Simulation summary

formula	space group	system	theory	result	expt.
scheelite-type LuVO4	I41/a	(001) surface, 5.5 Å film	DFT-r2SCAN	ionization potential 7.78 eV	-
Pt	Fm-3m	-	DFT (LDA)	volume per atom 14.7 A^3/atom	volume = 15.09 Å³/atom (diffraction)
MnP-type ZrTe	Pnma	(010) surface, 7.6 Å film	DFT-PBE	work function 3.80 eV	-
TaNbTe8	P422, tetragonal	-	DFT-PBE	Hill shear modulus 20.27 GPa; Hill-averaged Young's modulus 50.40 GPa; highest Γ-point phonon frequency of the simulation cell 211.4 cm⁻¹; isotropic Poisson ratio (VRH) 0.243; speed of sound (longitudinal, polycrystalline) 2.909 km s⁻¹; transverse elastic wave velocity in the polycrystal 1.694 km s⁻¹	-
B2 CoFe	Pm-3m, cubic	(110)-oriented surface, 5.9 Å film	DFT-PBEsol	density of states N(E) averaged over approximately E_F ± 0.2 eV 0.765 states/eV per atom; largest single-site spin moment (m_max) 2.816 Bohr magnetons	-
MnZn	Pm-3m, cubic	(110)-oriented surface, 8.3 Å film	DFT-PBEsol	mean nearest-neighbour (NN) spacing 2.559 Å; slab thickness between the outermost nuclei 6.678 Å; smallest interatomic separation 2.555 Å	-
Sb3GaS4Te2	Cm, monoclinic	-	r2SCAN+D4	calculated band gap 0.83 eV	-
W3S5Te	-	neutral vacant W site (next to 6 S) in a sheet, 27-atom cell	DFT-PBEsol	thickness d from the bottommost to the topmost atom 3.625 Å; mean outward relaxation of the nearest neighbours around the defect 0.005 Å; displacement d_max of the most displaced host atom 0.232 Å	-
tetragonal tin monophosphide	-	-	DFT-PBEsol	ΔH_f -0.08 eV atom⁻¹	-
TaVO5	Pmn21	(100) surface, 3.8 Å film	DFT-PBE	mean nearest-neighbour (NN) spacing 1.758 Å; slab thickness between the outermost nuclei 2.629 Å; smallest interatomic separation 1.622 Å	-
RhCo	R-3m, rhombohedral	(11-20)-oriented surface, 6.6 Å film	DFT-PBE	work function 4.44 eV	-
Ir3Te2Se4	Cm	-	PET-MAD-S 1.6 (machine-learned potential)	Hill shear modulus 49.84 GPa; Hill-averaged Young's modulus 127.3 GPa; highest Γ-point phonon frequency of the simulation cell 239.4 cm⁻¹; enthalpy of mixing ΔH_mix from the C2/m end members IrTe2 and IrSe2 -9.230 meV per atom; isotropic Poisson ratio (VRH) 0.277; speed of sound (longitudinal, polycrystalline) 4.019 km s⁻¹	-
MgZn	Pmmn, orthorhombic	(100)-oriented surface, 7.8 Å film	DFT-PBE	work function 3.50 eV	-
thallium metal	P6_3/mmc, hexagonal	(0001)-oriented surface, 11.1 Å film	CHGNet 0.3.0 (machine-learned potential)	surface energy σ 0.18 J/m²	Tl (phase not stated): mean surface energy = 0.562 J/m² (545 K, in vacuum or argon)
Li2AgIn	F-43m, cubic	substitutional Ni on the Ag site, 1 in 8	DFT-r2SCAN	density of states N(E) averaged over approximately E_F ± 0.4 eV 0.329 states/eV per atom	-
AuAg	R-3m, rhombohedral	-	PET-OMAD-S (machine-learned potential)	ΔH_f -0.04 eV atom⁻¹	Ag0.5Au0.5 (alloy, Fm-3m): formation enthalpy = -0.95 kcal/mol (solid solution)
Ga4SbAs2P	P-42m, tetragonal	-	LAK	reciprocal of the direction-averaged inverse hole effective mass 0.121 mₑ; enthalpy of mixing ΔH_mix from the P-43m end members Ga4As3P and Ga4Sb3P 23.54 meV per atom	-
β-trisilicon tetranitride	P6_3/m, hexagonal	-	DFT (LDA)	volume per atom 10.2 A^3/atom	volume = 10.39 Å³/atom (150 K, diffraction)
Ba2CaMoO6	Fm-3m	-	DFT-r2SCAN	calculated lowest direct band-gap energy E_dir 2.542 eV	-
Sn2SiGe3	P3m1, trigonal	substitutional In on the Sn site (next to 3 Ge and 1 Si), 1 in 8	LAK	density of states N(E) averaged over approximately E_F ± 0.4 eV 0.131 states/eV per atom	-
Sn2GeSi2	Imm2, orthorhombic	-	DFT-r2SCAN	ΔH_f 0.14 eV atom⁻¹	-
La2PI2	P-3m1, trigonal	freestanding sheet, 3 layers	optB88-vdW	density of states N(E) averaged over approximately E_F ± 0.2 eV 0.358 states/eV per atom	-
TiSiO4	I41md	-	rigid-ion Morse (force field)	volume per atom 9.4 A^3/atom	-
1T-titanium(IV) selenide	-	-	DFT (LDA)	density of states N(E) averaged over approximately E_F ± 0.4 eV 0.370 states/eV per atom	-